Task: estimate the r2SCAN meta-GGA result for tetragonal HfZr3V4Ge4 [I4mm].
Answer: formation energy -0.7 eV/atom

Task: estimate the HSE06 hybrid DFT result for Cu2HgSiSe3S [Cm].
Answer: formation energy -0.4 eV/atom

Task: estimate the GGA-PBEsol result for tetragonal Ti4PtCu [P4/mmm].
Answer: bulk modulus 152 GPa

Task: estimate the MACE-MPA-0 (machine-learned potential) result for tetragonal lithium indium oxide (LiInO2) [I-42d].
Answer: shear modulus (Hill average) 23.68 GPa, Young's modulus (Hill average) 62.93 GPa, elastic constant C11 68.00 GPa, elastic constant C12 53.98 GPa, elastic constant C13 55.76 GPa and elastic constant C33 92.93 GPa

Task: estimate the PET-OMat-S (machine-learned potential) result for orthorhombic Sr2Fe3O5 [Cmmm].
Answer: volume 14 Å³/atom

Q: What does r²SCAN+SOC give for tetragonal Cd2AsI [I-42d]?
A: The volume is 34 Å³/atom.

Task: estimate the DFT-LDA result for rhombohedral BiGaO3 [R-3] (remark: doubtful: it relaxed to a cell whose proportions differ from the given one's by over 8%).
Answer: electron effective mass 0.99 m_e

Task: estimate the r2SCAN meta-GGA result for thorite (thorium silicate).
Answer: shear modulus (Hill average) 60.99 GPa, Young's modulus (Hill average) 164.3 GPa, elastic constant C11 320.4 GPa, elastic constant C12 49.02 GPa, elastic constant C13 126.5 GPa and elastic constant C33 402.2 GPa

Task: estimate the PBEsol on HSE06 bands+SOC result for AlBP2 [R3m] (+3.6% shear strain between [1-100] and [0001]) (remark: doubtful).
Answer: electron mobility at 300 K (mean over directions) 635.7 cm²/(V s) and hole mobility at 300 K (mean over directions) 326.0 cm²/(V s)

Task: estimate the DFT-LDA result for indium antimonide (InSb) ((111) biaxial strain, ε = +4.5%).
Answer: energy relative to the unstrained cell 35.98 meV/atom and mean in-plane stress, positive in tension 3.491 GPa

Task: estimate the HSEsol result for monoclinic Li2Tl2SSe3 [C2].
Answer: electron effective mass 0.22 m_e

Task: estimate the HSE06 hybrid DFT result for trigonal CsNaAg2Te2 [P-3m1].
Answer: volume 32 Å³/atom

Task: estimate the Stillinger-Weber (force field) result for tetragonal Zn2SSe [P-4m2] (at 3 gigapascals).
Answer: lowest optical phonon at the zone centre (negative if imaginary) 78.09 cm⁻¹

Task: estimate the r2SCAN meta-GGA result for Hf3GeC [Cmcm].
Answer: volume 17 Å³/atom

Q: What does r2SCAN meta-GGA give for rhombohedral Nb2AuC [R-3m] ((10-10) in-plane biaxial strain of +1.5%, no out-of-plane cell relaxation) (remark: without LO-TO splitting)?
A: The highest zone-center phonon is 627 cm-1.

Q: What does r²SCAN+D3(BJ)-ATM give for orthorhombic Rb2P3N3 [Fmmm]?
A: The electron effective mass is 0.24 m_e.

Task: estimate the PET-MAD-S 1.6+D3(BJ) (machine-learned potential) result for cubic ScRhTe [F-43m] ((001) biaxial strain, ε = +2.25%).
Answer: lowest optical phonon at the zone centre (negative if imaginary) 168.1 cm⁻¹

Task: estimate the EAM (force field) result for orthorhombic Zr2Fe2Al [Immm] (+3% [100] uniaxial strain) (remark: without LO-TO splitting).
Answer: highest zone-center phonon 338 cm-1

Q: What does r2SCAN meta-GGA give for Ta4Pt3 [P6/mmm]?
A: The formation energy is -0.5 eV/atom.

Task: estimate the GGA-PBEsol result for tetragonal CaMg2NP [P4/mmm] (remark: doubtful: the gap is so narrow that the bands may be inverted).
Answer: electron effective mass 0.05 m_e

Q: What does SCAN give for Cd2SnPbBi4 [I-4]?
A: The density of states within about 0.4 eV of the Fermi level is 0.238 states/eV per atom.

Q: What does AM05 give for MnFe2Si [Fm-3m] (-0.75% uniaxial strain along [001])?
A: The magnetic moment is 0.7 μB/atom.
Measurements on unstrained MnFe2Si (Fm-3m) find a saturation moment per atom of 0.55 μB (polycrystal, 3 K, vibrating sample magnetometry).

Task: estimate the r2SCAN meta-GGA result for rutile HfO2 [P42/mnm] (-2% biaxial strain in the (001) plane).
Answer: strain normal to the (001) plane 1.353 %

Task: estimate the r2SCAN meta-GGA result for rhombohedral La4Mg3Ga [R-3m] (+3% strain along the [1-100] axis, no transverse cell relaxation) (remark: without LO-TO splitting).
Answer: highest zone-center phonon 200 cm-1

Task: estimate the BEEF-vdW result for orthorhombic TaWN2 [Cmc21].
Answer: computed band gap 0.0 eV

Q: What does r²SCAN+SOC give for CdSe [Fm-3m]?
A: The volume is 23 Å³/atom.
Experimentally, CdSe (P63mc) has a volume of 28.05 Å³/atom (diffraction).

Q: What does DFT-LDA give for MnRh2Al3 [P4/mmm] (+1% biaxial strain in the (110) plane)?
A: The density of states within about 0.2 eV of the Fermi level is 0.360 states/eV per atom, the spin polarisation near the Fermi level is -7.81 % and the largest spin moment on one atom is 2.163 μB.

Q: What does r2SCAN meta-GGA give for orthorhombic Au4InSn3 [Pmm2]?
A: The density of states within about 0.2 eV of the Fermi level is 0.311 states/eV per atom.

Q: What does PET-OMAD-S (machine-learned potential) give for tetragonal Ca2CdZnTe4 [I-4] (remark: without LO-TO splitting)?
A: The highest zone-center phonon is 188 cm-1.

Q: What does GGA-PBEsol give for tetragonal NaCaAsO4 [I-4]?
A: The elastic constant C33 is 39.09 GPa, the elastic constant C44 is 10.37 GPa, the Poisson's ratio (Hill average) is 0.366, the longitudinal speed of sound in a polycrystal is 4.415 km/s, the transverse speed of sound in a polycrystal is 2.029 km/s and the elastic Debye temperature is 261.1 K.

Q: What does GFN1-xTB (tight binding) give for GeSi7C8 [F-43m] (on the lattice of SnSi7C8)?
A: The computed band gap is 2.0 eV.

Q: What does BEEF-vdW give for rhombohedral Rh2PtNiAl4 [R-3m]?
A: The volume is 14 Å³/atom.